Simulation summary

1. TiPd$_{8}$Sn$_{2}$ (space group C2/m): r2SCAN formation energy -0.5 eV atom⁻¹
2. BaTaSbO6 (space group P-31c): r2SCAN single-crystal elastic constant C11 215 GPa, single-crystal elastic constant C12 110 GPa, single-crystal elastic constant C13 50.6 GPa, single-crystal elastic constant C33 96.9 GPa, single-crystal elastic constant C44 32.6 GPa, single-crystal elastic constant C15 15.8 GPa
3. Na$_{2}$In$_{2}$GeS$_{6}$ (space group Cc): r2SCAN+SOC VB spin splitting 6 meV, valence-band spin-splitting coefficient α 0.12 eV Å, conduction band spin-splitting energy 0.00 meV
4. La4Ni2In3 (space group P2/m): r2SCAN single-crystal elastic constant C44 33.4 GPa, single-crystal elastic constant C55 13.9 GPa, single-crystal elastic constant C66 28.6 GPa, single-crystal elastic constant C15 7.2 GPa, single-crystal elastic constant C25 3.0 GPa, single-crystal elastic constant C35 1.3 GPa
5. Ta$_{2}$Te$_{3}$ (space group C2/m): r2SCAN+rVV10 imaginary part of the interband dielectric function at 3 eV 8.7, imaginary part of the interband dielectric function at 5 eV 11
6. Ta$_{2}$CoRu$_{5}$B$_{2}$ (space group P4/mbm): r2SCAN cell volume per atom 13 A^3/atom
7. Ba2Bi2O5 (space group P4/mmm): r2SCAN resistivity–mean free path product along the worst axis 172 ×10⁻¹⁶ Ω m²
8. GdInF$_{6}$ (space group Fm$\bar{3}$m): r2SCAN electron band mass 1.90 m_e
9. In$_{4}$As$_{3}$Se (space group I$\bar{4}$2m): r2SCAN+rVV10 mean net atomic charge of In from Bader analysis 0.81 e, mean net atomic charge of As from Bader analysis -0.80 e, mean net atomic charge of Se from Bader analysis -0.85 e
10. HoAu$_{2}$ (space group I4/mmm): r2SCAN cell volume per atom 20 A^3/atom; vs lab value: volume 20.15 Å³/atom (diffraction)
11. Cs$_{3}$CaGe$_{2}$Cl$_{9}$ (space group P$\bar{3}$m1): r2SCAN+rVV10 m$_{e}$* (DOS) 0.64 m_e, effective DOS N$_{c}$ (T = 300 K) 1.3e+19 cm⁻³, energy separation between the two lowest conduction bands 0.10 eV, hole mass 0.62 m_e, hole DOS mass m$_{dh}$ 0.58 m_e, valence band effective density of states N$_{v}$ at 300 K 1.1e+19 cm⁻³
12. RbInNpCl$_{6}$ (space group P4$_{2}$nm): r2SCAN+U cell volume per atom 38 A^3/atom
13. MnCuZn$_{2}$ (space group Fm$\bar{3}$m): r2SCAN reflectivity (450 nm) 30 %, reflectivity (550 nm) 53 %, reflectivity (633 nm) 71 %, reflectivity (650 nm) 72 %
14. minyulite (KAl$_{2}$(PO$_{4}$)$_{2}$F·4H$_{2}$O): r2SCAN r2SCAN E$_{g}$ w/o SOC 5.88 eV
15. SrPb$_{2}$(BO$_{3}$)$_{2}$ (space group P$\bar{3}$): r2SCAN+rVV10 shifted to the HSE06 gap n(0) 1.85, ion-clamped dielectric constant 3.42, refractive index at 589 nm 1.90, long-wavelength Δn 0.068, birefringence at 589 nm 0.077, constringence 25
16. La$_{3}$BS$_{6}$ (space group Cmc2$_{1}$): r2SCAN bulk modulus K 62 GPa
17. MnCo$_{2}$Ga$_{4}$ (space group P4/mmm): r2SCAN bulk modulus K 110 GPa
18. Sr2PtO4 (space group Cmce): r2SCAN average Bader volume of Sr 16.5 Å³, average Bader volume of Pt 12.3 Å³, average Bader volume of O 13.3 Å³
19. Bi$_{3}$Mn$_{4}$O$_{12}$(NO$_{3}$) (space group P312): r2SCAN+U+rVV10 maximum spin moment within an atomic sphere 2.55 μ_B, stabilization energy of the best altermagnetic state over the best competing magnetic state -2.4 meV per magnetic atom; vs lab value: Bi3Mn4O12(NO3) (phase not stated): ordered moment 1.8 μB (for Mn, 3 K, field-induced antiferromagnetic order at 10 T; no long-range order in zero field, neutron powder diffraction)
20. BaEuAg$_{2}$S$_{2}$F$_{2}$ (space group P4mm): HSE06 computed E$_{g}$^dir 1.26 eV
21. La3FeInS7 (space group P63): HSE06 computed E$_{gap}$ 2.6 eV
22. C$_{11}$H$_{7}$Co$_{2}$N$_{3}$O$_{7}$ (space group P$\bar{1}$): r2SCAN+rVV10 closest Co–O contact distance 2.02 angstrom
23. C10H14B2CdCl4N2O4 (space group P-1): r2SCAN+rVV10 cell volume per atom 11 A^3/atom
24. Sr$_{4}$Al$_{6}$CrO$_{16}$ (space group I$\bar{4}$m2): r2SCAN mean net atomic charge of Sr from Bader analysis 1.68 e, mean net atomic charge of Al from Bader analysis 2.57 e, mean net atomic charge of Cr from Bader analysis 2.18 e, mean net atomic charge of O from Bader analysis -1.52 e
25. NiAsTe$_{4}$ (space group P2/m): r2SCAN+rVV10 computed electronic band gap E$_{g}$ with SOC included 0.00 eV
26. KSbB$_{2}$O$_{6}$ (space group Cc): HSE06 computed E$_{gap}$ 5.0 eV
27. Pd$_{5}$Al (space group Pnma): r2SCAN G 54.9 GPa, Young's modulus E 149 GPa, Poisson's ratio 0.36, density 10.6 g/cm3, inverse volume compressibility 178 GPa, Ranganathan–Ostoja-Starzewski anisotropy index 0.85
28. Pr$_{3}$ReO$_{7}$ (space group Cmcm): r2SCAN size of the spin moment μ$_{S}$ per rhenium atom with spin-orbit interaction, neglecting 4f moments 0.81 μ_B, total spin magnetization (SOC included, 4f moments excluded) 0.46 μB per formula unit
29. TaMoSe$_{2}$S$_{2}$ (space group P$\bar{6}$m2): r2SCAN+rVV10 abs. cross section per particle volume (small sphere in water, 400–700 nm) 5.3 μm²/μm³, abs. cross section per particle volume (small sphere in water, 700–1350 nm) 1.4 μm²/μm³
30. cubic CsSnCl$_{3}$: r2SCAN+rVV10 shifted to the HSE06 gap n(0) 2.25, ion-clamped dielectric constant 5.06, refractive index at 589 nm 2.40, energy at which direct absorption first reaches 1 per micrometre 1.17 eV, computed absorption onset energy minus bandgap 0.03 eV, energy at which direct absorption first reaches 10 per micrometre 2.27 eV
31. NaScIn$_{2}$Br$_{6}$ (space group R3): r2SCAN+rVV10 mean net atomic charge of Na from Bader analysis 0.87 e, mean net atomic charge of Sc from Bader analysis 1.92 e, mean net atomic charge of In from Bader analysis 0.77 e, mean net atomic charge of Br from Bader analysis -0.72 e
32. Ti2Pt9Cu (space group P4/mmm): r2SCAN computed E$_{gap}$ 0.0 eV